First-principles data

Task: estimate the DFT (PBEsol) result for monoclinic NiCoCu4Al6 [P2/m].
Answer: average volume per atom 13.0 Å³ per atom

Task: estimate the DFT (PBEsol) result for orthorhombic InS (initial space group P21/c).
Answer: mass density 5.316 g cm⁻³, mean nearest-neighbour distance 2.514 Å, a 4.369 Å, b 10.66 Å, c-axis lattice parameter 3.941 Å and smallest separation between any indium atom and another atom 2.514 Å
As measured, it has a density of 5.18 g/cm³ and a = 4.443, b = 10.642, c = 3.94 Å (diffraction, on the paper's own axes).

Q: What does RPBE give for Cu3Ag3Sn2 [P4mm] (at 2.5 GPa)?
A: The D(E) averaged from about 0.2 eV below to about 0.2 eV above EF is 0.295 states/eV per atom.

Task: estimate the PBE+D3(BJ) result for trigonal V2SSe2 [P-3m1].
Answer: average volume per atom 22.7 Å³ per atom

Q: What does DFT (r2SCAN) give for rhombohedral LiSbOS [R3m]?
A: The computed band gap Eg is 1.71 eV.

Q: What does hybrid DFT (HSE06) give for trigonal ordered Sc0.5Ga0.5N [P3m1]?
A: The computed minimum direct band gap is 3.455 eV.

Task: estimate the WC result for a sheet of Sb2SeTe2.
Answer: computed minimum direct band gap 0.859 eV

Task: estimate the DFT (r2SCAN) result for BiScO3 [R3m] (at 5 GPa).
Answer: lowest q = 0 optical phonon frequency ν_opt (minus sign if imaginary) 142.8 cm-1, direction-averaged optical dielectric constant 4.985, directionally averaged long-wavelength refractive index 2.233 and extraordinary minus ordinary refractive index -0.074

Q: What does SevenNet-l3i5+D3(BJ) (machine-learned potential) give for Ga4PAs2Sb [Amm2]?
A: The average volume per atom is 23.4 Å³ per atom.

Task: estimate the PBE0@PBE result for trigonal ordered Hf0.5Zr0.5S2 [P-3m1] (pressurized to 2 GPa).
Answer: computed band gap Eg 2.03 eV

Task: estimate the GW (G0W0 from PBE) result for cubic ordered Al0.75In0.25P [P-43m] ((001)-plane biaxial strain: +1%).
Answer: computed band gap Eg 2.18 eV

Task: estimate the DFT (r2SCAN) result for SnZnSe2 [R-3m].
Answer: D(E) averaged from about 0.2 eV below to about 0.2 eV above EF 0.104 states/eV per atom

Task: estimate the DFT-LDA result for orthorhombic AlB2Sb3 [Fmm2].
Answer: average volume per atom 23.9 Å³ per atom

Q: What does PBEsol0 give for monoclinic Ga6AlSb2As5 [Cm]?
A: The computed minimum direct band gap is 1.291 eV.

Task: estimate the MACE-MPA-0 (machine-learned potential) result for CaCNSb [R3m] (remark: without LO-TO splitting).
Answer: highest phonon wavenumber at q = 0 (without LO–TO splitting) 1775 cm-1

Task: estimate the DFT (r2SCAN) result for VMo3N4 [P2/m] (on the lattice of NbMo3N4).
Answer: D(E) averaged from about 0.2 eV below to about 0.2 eV above EF 0.554 states/eV per atom

Task: estimate the r2SCAN+rVV10 result for a sheet of ordered MoS0.5Se1.5 (remark: doubtful).
Answer: conduction band minimum below the vacuum level 3.94 eV

Q: What does rSCAN give for portlandite CaH2O2 ((0001)-plane biaxial strain: +0.75%)?
A: The orientationally averaged effective hole mass (harmonic average) is 1.322 m_e.

Task: estimate the DFT (PBEsol) result for trigonal ordered In0.5Al0.5P [P3m1].
Answer: computed band gap Eg 1.04 eV
As measured, In0.5Al0.5P (alloy, F-43m) has a smallest direct gap of 2.61 eV (film, 6e+17 carriers per cm³, p-type cladding layer in laser structure, photoreflectance).

Task: estimate the DFT (PBE) result for tetragonal Ba2ZrPbO6 [P4/mmm] (remark: doubtful).
Answer: orientationally averaged effective hole mass (harmonic average) 1.191 m_e

Q: What does DFT-LDA give for FeSi-type RuSi [P213] (+2.4% biaxial strain in the (001) plane)?
A: The strain energy per atom is 13.66 meV per atom and the mean in-plane stress (negative in compression) is 6.999 GPa.

Task: estimate the mBJ result for ScPb2NbO6 [Pmm2] (remark: doubtful).
Answer: electron band mass 1.17 m_e

Q: What does MACE-MPA-0+D3(BJ) (machine-learned potential) give for orthorhombic ordered Hf0.75Zr0.25O2 [Pmm2] (pressurized to 6 GPa) (remark: without LO-TO splitting)?
A: The highest phonon wavenumber at q = 0 (without LO–TO splitting) is 714 cm-1.

Q: What does DFT (PBE) give for rhombohedral Fe2ScIn3S8 [R-3m] (+1.5% (0001) biaxial strain, out-of-plane dimension fixed)?
A: The total magnetic moment per atom is 0.57 μB/atom.